DFT results

Crystal & Symmetry & experimental value & Theory & Remark & Atomic volume [A^3/atom] \\
\hline
Cu2C2N2SeS & Pm & - & r²SCAN & - & 18.2 \\
hexagonal HfZrPd$_{4}$In$_{2}$ & No. 187 & - & GGA-PBEsol & - & 18.1 \\
monoclinic CdHgZn$_{6}$Se$_{8}$ & No. 8 & - & GGA-PBEsol & - & 23.9 \\
triclinic Ir$_{3}$Pt$_{2}$Pd & No. 2 & - & SevenNet-l3i5 (machine-learned potential) & - & 15.1 \\
tetragonal La$_{2}$ScTe$_{2}$S$_{2}$ & No. 139 & - & GGA-PBEsol & - & 26.3 \\
tetragonal LaRuGe$_{3}$ & No. 107 & - & MACE-MPA-0 (machine-learned potential) & - & 20.4 \\
orthorhombic Sr$_{2}$Au$_{3}$Al & No. 25 & - & r²SCAN & - & 25.5 \\
tetragonal ordered Mg$_{2}$In$_{2.5}$Ga$_{0.5}$ & No. 123 & - & r²SCAN & - & 22.5 \\
inverse trirutile Cr$_{2}$WO$_{6}$ & - & volume 10.35 Å³/atom (diffraction) & GGA-PBEsol & not the ground state & 10.2 \\
Sn3Se4 & C2/m & - & MACE-MPA-0 (machine-learned potential) & - & 29.3 \\
tetragonal Rh$_{8}$Pd & No. 139 & - & PET-OMat-S (machine-learned potential) & - & 14.2 \\
monoclinic Ag$_{2}$HgGeSe$_{2}$Te$_{2}$ & No. 5 & - & GGA-PBEsol & - & 28.5 \\
Nb6AlGa & Pm-3 & - & LDA & - & 16.5 \\
NaLiB12C2 & Pm & - & PET-MAD-S 1.6 (machine-learned potential) & - & 7.7 \\
rhombohedral In$_{3}$Al$_{2}$N$_{2}$P$_{3}$ & No. 160 & - & PET-OMat-S (machine-learned potential) & - & 19.8 \\
rhombohedral In$_{3}$Bi$_{3}$Se$_{7}$S & No. 160 & - & r²SCAN & - & 30.1 \\
tetragonal ordered Rb$_{0.5}$K$_{0.5}$N$_{3}$ & No. 97 & - & PET-OMat-S (machine-learned potential) & - & 18.6 \\
WMo2Al & P42/mmc & - & HSE06 & - & 15.0 \\
DyMoB4 & Pbam & - & PET-OMat-S (machine-learned potential) & - & 10.6 \\
rhombohedral ordered ScSe$_{0.5}$S$_{0.5}$ & No. 160 & - & GGA-PBEsol & - & 18.3 \\
AgBa2LiPd2Zn2 & Pm & - & HSE06 & - & 25.3 \\
Pd3NiGe8 & C2 & - & r²SCAN & - & 16.8 \\
cubic VMnFeGa & No. 216 & - & GGA-PBEsol & - & 11.5 \\
rhombohedral SrNbO$_{3}$ & No. 166 & SrNbO3 (Pnma): volume 13.07 Å³/atom (diffraction) & r²SCAN & - & 13.2 \\